First-principles data

Pd3Ag2S [P4132]; r2SCAN meta-GGA; unit cell dimension a: 7.288 Å; ρ: 9.732 g/cc; mean nearest-neighbour distance: 2.453 Å; separation of the closest pair of atoms: 2.303 Å; vs experimental value: a = 7.229 Å (single crystal, 293 K, single-crystal X-ray diffraction), density = 9.9 g/cm³ (coldwellite, calculated from X-ray cell)
monoclinic CsTeSe3 [P21/c]; HSE06 hybrid DFT; unit cell dimension a: 7.583 Å; cell length b: 6.865 Å; lattice parameter c: 13.99 Å; ρ: 4.569 g/cc; mean nearest-neighbour distance: 2.661 Å; β angle of the conventional unit cell: 96.78 °